Crystal & Space group & System & Functional & Remark & Result & measured \\
\hline
KSmMo2O8 & I-4 & - & r²SCAN & 4f moments left out & magnetization M 0.00 μB/atom & - \\
+0.5% strained H$_3$C-Si-NH-Si-Br dimer structure & - & - & PBE & - & ΔE(strain + steric) 0.75 eV per dimer; electron removal energy 4.53 eV & - \\
cubic YHO & F$\bar{4}$3m, No. 216 & - & r²SCAN+D4 & - & magnetization M 0.00 μB/atom & - \\
Ba$_2$PdH & R$\bar{3}$m, No. 166 & - & PBEsol & - & magnetization M 0.00 μB/atom & - \\
rhombohedral perovskite LaGaO$_3$ & - & - & r²SCAN & - & theoretical E$_g$ (direct) 4.58 eV & LaGaO3 (Pnma): band gap 4.4 eV \\
PtAu & R$\bar{3}$m, No. 166 & (01$\bar{1}$2) surface plane & PET-MAD & - & transition-state energy E$_{TS}$ for dissociative adsorption of H$_2$O (ML force field for both relaxation and energies) 0.69 eV; ΔE$_{ads}$ of undissociated H$_2$O (relaxed and computed with an ML potential) -0.39 eV; dissociative adsorption energy of H$_2$O with fragments on neighboring sites, relaxed and evaluated with a machine-learned potential 0.59 eV & - \\
Nb$_4$NiSn$_2$Si & I4/mcm, No. 140 & $\mathrm{He_{i}}$ center & r²SCAN & - & single-atom helium binding energy in the host -3.22 eV; relaxation volume of one He interstitial 8.1 Å3; Δμ$_{tot}$ of the cell upon incorporation of a single He atom 0.01 Bohr magnetons & - \\
SrCd$_2$Br$_6$ & P$\bar{3}$1m, No. 162 & - & r²SCAN & - & CBM effective mass 0.37 m0 & - \\
Ca overlayer separated from the (110) face of GaP by 3 silicon planes & - & - & PBEsol & - & log10 of the mid-gap state density 13.32 per eV and cm²; work per unit area to separate the interface into two free surfaces 3.00 J m-2 & - \\
TiSi$_2$O$_6$ & C2/c, No. 15 & - & r²SCAN+rVV10 & - & magnetization M 0.00 μB/atom & - \\
Na$_2$BeO$_2$ & P2$_1$/c, No. 14 & - & r²SCAN & - & hydrogenic donor binding energy 188.12 meV; donor Bohr radius 5.4 Å; total (electronic + ionic) dielectric constant ε$_0$ for screening of a point charge 7.8 & - \\
FeB-type ZrGe & - & (210) surface plane & learned potential, on a structure that it relaxed and DFT didn't & - & E$_{ads}$(H) from an ML potential on its own relaxed geometry without DFT relaxation -0.12 eV; E$_{ads}$(N) from an ML potential on its own relaxed geometry without DFT relaxation -0.51 eV; E$_{ads}$(H) − E$_{ads}$(N) from an MLIP (MLIP-relaxed structure, no DFT relaxation) 0.39 eV & - \\
ZrAsSe & P4/nmm, No. 129 & - & r²SCAN+rVV10 & - & theoretical VBM–CBM gap 0.00 eV & - \\
ScZrN2 & R-3m & - & r²SCAN & - & theoretical density 5.82 g/cm³; decomposition energy ΔE$_d$ (compound minus competing phases) 11 meV/atom; cohesion energy 6.92 eV per atom; DOS at E$_F$ 0.24 per eV per atom & - \\
KAgCl$_3$ & R$\bar{3}$c, No. 167 & - & r²SCAN+rVV10 & - & magnetization M 0.00 μB/atom & - \\
SrPdAs & P6$_3$/mmc, No. 194 & (10$\bar{1}$2) surface plane & r²SCAN+rVV10 & - & surface formation energy 0.97 J m-2 & - \\
rutile SnO$_2$ & P4$_2$/mnm, No. 136 & - & r²SCAN & - & G-modulus 98 GPa; E-modulus 255 GPa & shear modulus 101.8 GPa (single crystal, average of measured elastic constants), Young's modulus 263 GPa (298 K) \\
ThZnSbN & P4/nmm, No. 129 & - & r²SCAN & - & theoretical E$_g$ (direct) 0.12 eV & - \\
Ni3As & Pm-3m & - & PBE & - & formation enthalpy -0.14 eV per atom & - \\
defect chalcopyrite CdIn$_2$Se$_4$ & - & (100) surface plane & HSE06, with the vacuum from r²SCAN+rVV10 & - & HSE06 ionisation potential (IP) for the lowest-energy facet 7.00 eV; EA (HSE06) 5.14 eV & - \\
Na$_2$PdF$_4$ & P2$_1$/c, No. 14 & - & r²SCAN+rVV10 & - & volume 13.3 A^3/atom & - \\
Pb$_7$PtI$_{16}$ & P$\bar{1}$, No. 2 & non-spin-polarized & rev-vdW-DF2 & - & theoretical E$_g$ (direct) 1.26 eV & - \\
AgCdSb2O7 & P-4m2 & - & r²SCAN & - & volume 12.4 A^3/atom & - \\
Heusler LaAu$_2$In & - & (111) surface plane & PBE & - & surface formation energy 0.79 J m-2 & - \\
calcite-type AlBO$_3$ & R$\bar{3}$c, No. 167 & - & NEVPT2 & - & energy of the ⁴T2 crystal-field band of trivalent chromium 2.23 eV; position of the Cr³⁺ ⁴T_1(⁴F) absorption band 3.28 eV & - \\
Eu$_2$OF$_2$ & P$\bar{3}$m1, No. 164 & - & r²SCAN & the magnetic order is undecided & magnetization M 2.80 μB/atom & - \\
Bi$_2$ScReO$_8$ & P$\bar{1}$, No. 2 & - & r²SCAN & - & formation enthalpy -1.98 eV per atom & - \\
KLuS$_2$ & R$\bar{3}$m, No. 166 & - & r²SCAN & - & magnetization M 0.00 μB/atom & - \\
Ba$_2$Th$_5$Si$_{12}$ & P6/mmm, No. 191 & - & r²SCAN+rVV10 & - & theoretical density 6.70 g/cm³; decomposition energy ΔE$_d$ (compound minus competing phases) 46 meV/atom; cohesion energy 5.55 eV per atom; DOS at E$_F$ 0.51 per eV per atom & - \\
SrAcI5 & P2/m & - & r²SCAN+rVV10 & - & theoretical VBM–CBM gap 2.67 eV & - \\
AcPt & Pm$\bar{3}$m, No. 221 & (221) surface plane & PBE & - & surface formation energy 0.70 J m-2 & - \\
beta-HfNBr & R$\bar{3}$m, No. 166 & - & HSE06 & - & theoretical E$_g$ (direct) 3.48 eV & - \\